crystal	symmetry	case	functional	remark	result	expt.
ordered CdSe$_{0.5}$S$_{0.5}$	Pna2$_1$	wavelength: 405, thickness: 500, diameter: 20, bias: 1.2, gap: HSE06, bands: semilocal	a photodiode's simulation (drift-diffusion, with HSE06's gap and AMSET on r2SCAN's bands)	-	photodiode 3 dB bandwidth 33.44 GHz; photodiode quantum efficiency (QE) at 405 nm 99 %; bandwidth-efficiency product 33.08 GHz; saturation current density J$_{sat}$ 5616.0 A/cm²	-
Ge1 Li1	I4$_1$/amd	-	r²SCAN	-	bulk modulus B$_0$ 43 GPa	-
Ag1 Al4 Ga3 S12 Tl2	P2$_1$	-	r²SCAN	-	mass density 3.91 g/cm3; decomposition energy (negative if stable) 12 meV/atom; atomization energy per atom 3.94 eV per atom	-
B4 Mg1 Nb1	Pmmm	-	isotropic Eliashberg theory in r2SCAN	-	T$_c$ from the isotropic Eliashberg equations using r2SCAN with any SOC correction applied 0.0 K	-
Bi1 S2 Sc4	Cmcm	-	r²SCAN	-	current spin polarisation (positive for majority spin) 0.00 %; minimum directional plasma frequency 1.77 eV; ω$_p$ (maximum over directions) 2.42 eV; ρ × λ 35.6 10⁻¹⁶ Ω m²; resistivity–mean free path product along the most favorable axis 27.3 10⁻¹⁶ Ω m²; resistivity scaling figure of merit ρ$_0$ × λ (worst axis) 51.8 10⁻¹⁶ Ω m²	-
Be1 Se3 Zn2	Imm2	-	HSE	-	calculated E$_{gap}$ 3.16 eV	-
Hg2 Ni3 O8	C2/m	-	r2SCAN+U+rVV10	-	shear modulus 48 GPa; elastic modulus 131 GPa	-
Al2 Mg1 N4 Si1	I-42m	-	r²SCAN	-	E$_{form}$ -1.47 eV per atom	-
Al2 B8 Ba4 Cl3 Na1 O18	P4$_2$nm	-	r2SCAN, for one domain at 0 K	-	absolute value of the piezoelectric charge constant d$_{33}$ along the c axis 2.6 pC/N	-
wolframite-type gallium orthotantalate	P2/c	-	r²SCAN	-	E$_{form}$ -2.69 eV per atom	-
La1 Pr1 Te2	R-3m	-	r2SCAN+rVV10	-	principal plasma energy ratio ħω_p,mid/ħω_p,max 1; integrated solar absorptance A$_{sol}$ of an optically flat surface 47 %; localized surface plasmon resonance quality factor −ε$_1$/ε$_2$ at 800 nm 1.47; optical reflectance for 800 nm light 66 %; polarization contrast in reflectance at 800 nm 10 points	-
Ti2MoCu	P4/mmm	(102) surface	r²SCAN	-	surface formation energy 2.16 J/m²	-
wurtzite aluminium arsenide	-	temperature: 300, bands: hse06, carriers: holes, doping: 19	strained cells' levels (r2SCAN, without spin-orbit coupling)	-	valence-band deformation potential 3.1 eV	-
B3 F10 N1 O1	P1	-	r2SCAN+rVV10	-	magnetic moment 0.00 μB per atom	-
ZrO(O2)	P21/m	-	G₀W₀@r2SCAN	-	calculated G₀W₀ quasiparticle gap to which the spectrum is aligned 6.10 eV; calculated QP gap at the G0W0 level 6.10 eV	-
O6 Te1 Ti2	Pbcn	-	HSE	-	atomic volume 11.7 Å³/atom	-
As1 Er3 S1 Se1	Imm2	-	r2SCAN+rVV10	4f moments left out	magnetic moment 0.00 μB per atom	-
Li1 Nd1 O2	P2$_1$/c	-	r²SCAN	-	shear modulus 64 GPa; elastic modulus 162 GPa	-
Be1 Pd2 S3	I-4m2	-	Boltzmann equation in r2SCAN	-	wave-like tunneling fraction of the lattice thermal conductivity at 300 K from the Boltzmann transport equation with r2SCAN 0.92 %; mean phonon Γ/ω at 300 K (r2SCAN BTE) 0.37 %; average lattice thermal conductivity at 300 K (r2SCAN) 25.4 W/(m·K)	-
Sc1 Se4 Te1	C2/m	-	vdW-DF3-opt2	-	E$_{form}$ -0.64 eV per atom	-
ScNi$_2$B$_2$C (scandium nickel borocarbide)	Cmcm	(151)-oriented surface, NSP calculation	r²SCAN	-	work function 4.09 eV	-
InBi (indium monobismuthide)	P-6m2	-	GGA-PBEsol	-	mass density 8.57 g/cm3; decomposition energy (negative if stable) 101 meV/atom; DOS at E$_F$ 0.54 per eV per atom	-
Al1 As1 Be1 Te1	R3m	-	r²SCAN	-	E$_{form}$ -0.53 eV per atom	-
Nb5SiAs2	I4/mcm	-	r²SCAN	-	atomic volume 16.3 Å³/atom	-
cubic zinc thioindate	-	wavelength: 355, thickness: 2000, diameter: 50, bias: 3, gap: HSE06, bands: semilocal	AMSET (on r2SCAN's bands)	-	μ$_n$ (photodiode) 359.6 cm2/V·s; μ$_h$ (photodiode) 9.9 cm2/V·s	-
Fe2 Mn1 V1	F-43m	-	r²SCAN	-	atomic volume 12.3 Å³/atom	-
Bi1 Sb1 Tl2	Fm-3m	-	G₀W₀@r2SCAN	-	hot-electron lifetime at 2 eV (G0W0) 6.4 fs; electron λ$_{inel}$ (2 eV, G₀W₀) 5.4 nm; electron λ$_{inel}$ (5 eV, G₀W₀) 1.7 nm; hot-hole lifetime at 2 eV (G0W0) 4.3 fs; hole IMFP at 2 eV (G0W0) 3.7 nm	-
ScZr3C3O	P4/mmm	spin-orbit: if heavy	r²SCAN	-	r2SCAN resistivity of a square wire of width 8 nm at 300 K, including any spin-orbit correction 42.1 μΩ-cm	-
pyrite-type SiN$_2$	-	-	r²SCAN	-	shear modulus 369 GPa; elastic modulus 820 GPa	-
rhombohedral perovskite lanthanum aluminium oxide	-	temperature: 300	Boltzmann equation in r2SCAN	-	average lattice thermal conductivity at 300 K (r2SCAN) 10.2 W/(m·K); lattice thermal conductivity along the least conductive direction at 300 K (BTE, r2SCAN) 9.51 W/(m·K); lattice thermal conductivity anisotropy ratio κ$_{max}$/κ$_{min}$ at 300 K (BTE, r2SCAN) 1.21; mean phonon Γ/ω at 300 K (r2SCAN BTE) 2.06 %; wave-like tunneling fraction of the lattice thermal conductivity at 300 K from the Boltzmann transport equation with r2SCAN 7.35 %	thermal conductivity 9 W/(m K) (295 K)
Au1 Cl3 Cs3 Rb1	Pm-3m	temperature: 600, bands: hse06, doping: 21	Boltzmann transport at a constant relaxation time (r2SCAN's bands fitted to HSE06's, with spin-orbit coupling)	-	Seebeck coefficient at 600 K and an electron concentration of 10²¹ cm⁻³ in the constant relaxation time approximation -76 μV K⁻¹; conductivity effective mass m*$_c$ at 600 K for an electron concentration of 10²¹ cm⁻³ 1.17 m₀; complexity factor N$_v$*K* for n-type doping of 10²¹ carriers/cm³ at 600 K 1.2; power factor S²σ at optimal electron doping at 600 K for a relaxation time of 10 fs 14.8 μW/(cm K²); peak thermoelectric power factor (PF) for electrons along the most favorable axis at 600 K with a constant relaxation time of 10 fs 14.8 μW/(cm K²); peak σS² along the most favorable axis relative to σS² along the least favorable axis at equal n-type doping (600 K) 1.0	-
Ir2 O12 Rb2 Ti1 W1	Cm	-	r²SCAN	-	atomic volume 14.7 Å³/atom	-